| formula | space group | system | functional | remark | result | measured |
|---|---|---|---|---|---|---|
| FeNb4S8 | P63/mmc | neutral Fe vacancy, Fe-rich | r²SCAN | - | defect formation enthalpy ΔHf 1.25 eV | - |
| columbite-type MgV₂O₆ | - | antisite vanadium on the magnesium sublattice | DD-RSH-CAM | - | ε(-/2-) − Ev 3.06 eV; Ec − ε(-/2-) 1.43 eV | - |
| lithium tantalum niobium oxide (Li₈TaNb₇O₂₄) | R3 | (112̄0) surface, terminated by half a plane of O, with half a plane of O and 2 O beneath, from the bulk band edges | r²SCAN | - | EA 4.46 eV | - |
| Zr3TiBi2 | Immm | (011) surface, ending in half a plane of Ti over Bi | r²SCAN | - | scalar surface stress ½ Tr f (positive if tensile) 1.0 N/m | - |
| CuAu-type InGaAs₂ | - | Be_Ga-Zn_Ga associate, an ordered alloy | HSE06 | shallow levels aren't counted | sole stable charge state q -2 e | - |
| sodium gallium fluoride (Na₃GaF₆) | P2₁/c | (101̄) surface, F-terminated, with F beneath | r²SCAN | - | energy of occupied surface states above the valence band maximum 0.33 eV; lowest empty surface level below the bottom of the conduction band 0.22 eV; scalar surface stress ½ Tr f (positive if tensile) 0.1 N/m | - |
| YBS₃O₁₂ | C2/c | Yᵢ, in the growth that favours it most | r2SCAN with HSE06 band edges | - | formation energy at the VBM for charge state +3 -3.27 eV; formation energy at the VBM for charge state +2 0.27 eV; formation energy at the VBM for charge state +1 2.25 eV; formation energy at the VBM for charge state -2 13.66 eV; formation energy at the VBM for charge state -3 20.58 eV | - |
| Hg2GeSiAs4 | I-4 | Ge on Si's site, in the growth that favours it most | r2SCAN+rVV10 with HSE06 band edges | - | formation energy at the VBM for charge state 0 0.07 eV | - |
| BaZn(BO₃)F | P6̄ | Hᵢ, in the growth that favours it most | r2SCAN with HSE06 band edges | - | formation energy at the VBM for charge state +1 -1.55 eV; formation energy at the VBM for charge state -1 4.93 eV | - |
| sodium gold antimonide (Na₂AuSb) | Cmcm | Sbᵢ, in the growth that favours it most | r2SCAN+rVV10 with HSE06 band edges | - | formation energy at the VBM for charge state +3 1.97 eV; formation energy at the VBM for charge state +2 1.69 eV; formation energy at the VBM for charge state +1 1.66 eV; formation energy at the VBM for charge state 0 2.27 eV; formation energy at the VBM for charge state -1 3.03 eV | - |
| MAX-phase V₂GeC | - | - | r²SCAN | - | shortest V–C distance 2.04 angstrom; shortest V–Ge distance 2.60 angstrom | - |
| indium gallium oxide (In₇GaO₁₂) | C2/c | - | r²SCAN | - | shortest Ga–O distance 2.01 angstrom; shortest In–O distance 2.11 angstrom | - |
| A15 V₃Al | - | neutral Vac_V, V-rich | r²SCAN | - | unrelaxed defect formation energy 2.62 eV; net magnetic moment change Δμ 3.2 μ_B | - |
| copper indium gallium sulfide (Cu₂InGaS₄) | I4̄ | F_S, in the growth that favours it most | r2SCAN with HSE06 band edges | further charges may be stable | formation energy ΔEf with the Fermi level at the center of the bandgap 1.14 eV | - |
| KClO3 | Pnma | (011) surface, ending in O over K | r²SCAN | - | surface energy per unit area 0.14 J/m2 | - |
| monazite-type YPO₄ | - | (001) surface, O-terminated, with 2 O beneath | r²SCAN | - | surface energy per unit area 0.76 J/m2 | - |
| Sr₂GeO₄ | Fddd | Al_Ge | r2SCAN with HSE06 band edges | - | ε(0/-) − Ev 1.97 eV; Ec − ε(0/-) 3.26 eV | - |
| BaNdGaO4 | P212121 | Nd vacancy | r2SCAN with HSE06 band edges | - | full width at half maximum of the emission band at 300 K for electron capture at charge -2 0.72 eV | - |
| Al₃SbC₃ | R3̄m | random alloy | r²SCAN | The cell didn't keep the structure that is given, since its atoms moved up to 1.8 Å from their sites and it was strained by 5%, so its values are those of a distorted form | alloy formation energy relative to the end members 76.0 meV atom⁻¹; regular-solution interaction parameter 0.709 eV per shared site; crystal density 4.20 g/cm³; V/V_Vegard − 1 1.3 % | - |
| barium bismuth oxide (BaBi₂O₆) | Fddd | (111) surface, O-terminated, with Ba beneath | r²SCAN | - | energy of occupied surface states above the valence band maximum 0.24 eV; scalar surface stress ½ Tr f (positive if tensile) 0.8 N/m | - |
| Sr₂YSbO₆ | P2₁/c | - | r²SCAN | - | formation energy per atom -2.94 eV per atom | - |
| ZB GaAs | - | Si_Ga-V_Ga associate | HSE06 | - | ε(0/-) − Ev 0.25 eV; Ec − ε(0/-) 1.10 eV; ε(-/2-) − Ev 0.48 eV; Ec − ε(-/2-) 0.87 eV | - |
| stannite Cu2ZnSiTe4 | I-42m | interstitial H, in the growth that favours it most | r2SCAN+rVV10 with HSE06 band edges | - | formation energy ΔEf with the Fermi level at the center of the bandgap 1.58 eV | - |
| intermetallic Pt₂CuIn | P4/mmm | (001) surface, terminated by half a plane of CuIn, with 2 Pt beneath | r²SCAN | - | displacement of surface copper atoms away from the middle of the slab -0.47 angstrom; displacement of surface indium atoms away from the middle of the slab -0.10 angstrom | - |
| zeta phase FeZn₁₃ | - | (001) surface, terminated by half a plane of Zn, with Zn and 2 Zn beneath | r²SCAN | - | local moment on the iron atoms nearest the surface 2.48 μ_B | - |
| magnesium indium aluminum telluride (MgInAlTe₄) | I4̄ | V_In | HSE06 | further charges may be stable | ε(+/0) − Ev 1.04 eV; Ec − ε(+/0) 1.14 eV; ε(0/-) − Ev 1.09 eV; Ec − ε(0/-) 1.10 eV; ε(-/2-) − Ev 1.60 eV; Ec − ε(-/2-) 0.58 eV | - |
| CuMg2AlSe4 | I-42m | Mg vacancy | HSE06 | further charges may be stable | ε(0/-) − Ev 0.59 eV; Ec − ε(0/-) 2.12 eV; ε(-/2-) − Ev 1.12 eV; Ec − ε(-/2-) 1.59 eV | - |
| BeSe₀.₆₃₁Te₀.₃₆₉ | F4̄3m | random alloy | r²SCAN | - | average nearest-neighbor distance d(Be–Te) 2.41 angstrom; average nearest-neighbor distance d(Be–Se) 2.27 angstrom | - |
| Ho₀.₅Gd₀.₅TaO₄ | P2/c | random alloy | r²SCAN | - | alloy formation energy relative to the end members 1.4 meV atom⁻¹; regular-solution interaction parameter 0.035 eV per shared site; total spin moment without the Ho 4f contribution 0.00 μB/atom; crystal density 9.10 g/cm³; V/V_Vegard − 1 0.0 % | - |
| Ag2CO3 | C2/c | - | r2SCAN+rVV10 | - | average volume per atom 12.3 A^3/atom | Ag2CO3 (P21/m): volume 12.57 Å³/atom (diffraction) |
| MgAl4O7 | C2/c | (100) surface, ending in O over Al | r²SCAN | - | displacement of surface oxygen atoms away from the middle of the slab -0.20 angstrom | - |
| Na2Te2O5 | C2/c | Na vacancy, site 8f at 0.17 0.01 0.71, in the growth that favours it most | r2SCAN with HSE06 band edges | further charges may be stable | formation energy at the VBM for charge state +1 2.26 eV; formation energy at the VBM for charge state 0 1.61 eV; formation energy at the VBM for charge state -1 2.45 eV | - |